Calculated properties

formula	space group	case	experiment	method	volume [A^3/atom]
Na2CdF2Cl2	P4/mmm	-	-	r²SCAN+D3(BJ)	23.4
GeSb2Se4	No. 119	P = 6 GPa	-	PBEsol	23.3
hcp Ta	-	-	Ta (P-421m): volume = 18.44 Å³/atom (295 K, diffraction)	RPBE	19.1
hafnium tin selenide HfSnSe4	No. 115	P = 1 GPa	-	PET-OMat-S (machine-learned potential)	25.2
Ti2CN	No. 166	-	-	GFN1-xTB (tight binding)	9.5
titanium tungsten nitride TiWN2	No. 187	-	-	PET-OMAD-S (machine-learned potential)	9.7
bismuth scandium oxide BiScO3	No. 221	-	BiScO3 (C2): volume = 13.73 Å³/atom (diffraction)	MACE-MPA-0 (machine-learned potential)	13.6
Ge5SSe2Te2	No. 44	-	-	revPBE	26.3
SnGe2Se3	No. 164	(0001)-plane biaxial strain: +2%	-	AM05	23.6
ordered SnS0.5Se0.5	No. 38	(001)-plane biaxial strain: -3%	-	LDA	22.6
NaCl-type NaBr	-	P = 1.5 GPa	NaBr (Fm-3m) at ambient pressure: volume = 26.65 Å³/atom (305 K, diffraction)	PBEsol	24.5
GeSb2Te4	No. 119	P = 2 GPa	-	PET-OMat-S (machine-learned potential)	31.0
SnOS	P3m1	-	-	rev-vdW-DF2	17.9
indium scandium oxide InScO3	No. 156	(11-20)-plane biaxial strain: +1.2%	-	r2SCAN	12.0
Sn4CuAu3	P-3m1	+1% biaxial strain in the (0001) plane	-	PET-OMat-S (machine-learned potential)	23.0
manganese chromium oxide MnCr2O4	No. 216	(001)-plane biaxial strain: +1%	unstrained MnCr2O4 (Fd-3m): volume = 10.72 Å³/atom (diffraction)	PBEsol	10.5
GeSiO4	C2	-	-	PBE	16.1
SrPbTiSnO6	No. 129	-	-	MACE-MPA-0 (machine-learned potential)	13.1
TiWCP	No. 187	uniaxially strained by +0.5% along [0001]	-	PBE	12.6
Cu2GePSb	P4mm	-	-	PBE	19.9
CsTlBrF2	Imm2	-	-	MACE-MPA-0+D3(BJ) (machine-learned potential)	27.8
In4Ga4Se6TeS	Amm2	-	-	PBE	27.0
beta-AgMgSb	No. 129	-	AgMgSb (I-4c2): volume = 22.27 Å³/atom (diffraction)	PET-OMat-S (machine-learned potential)	22.8
hafnium tin oxide Hf3SnO8	No. 215	-	-	r2SCAN	11.1
tungsten titanium carbide WTiC	No. 33	-	-	r2SCAN	12.5
K3Mn2Cl7	I4/mmm	-	-	PET-OMat-S (machine-learned potential)	27.5
In3P2As	No. 119	-	-	GFN1-xTB (tight binding)	27.0
copper aluminum gallium oxide Cu2AlGaO4	No. 44	(001)-plane biaxial strain: -1%	-	r2SCAN	10.3
corundum-type Ti2O3	R-3c	-	volume = 10.44 Å³/atom (diffraction)	GFN1-xTB (tight binding)	9.5
zinc-blende CdTe	F-43m	+1% biaxial strain in the (111) plane	unstrained CdTe (F-43m): volume = 34.01 Å³/atom (diffraction)	PBE	36.7
Ga3P2Sb	No. 156	(0001)-plane biaxial strain: -2%	-	r2SCAN	22.2
γ-P3N5	-	uniaxially strained by -2.4% along [001]	unstrained P3N5 (Imm2): volume = 9.25 Å³/atom (diffraction)	PBEsol	9.1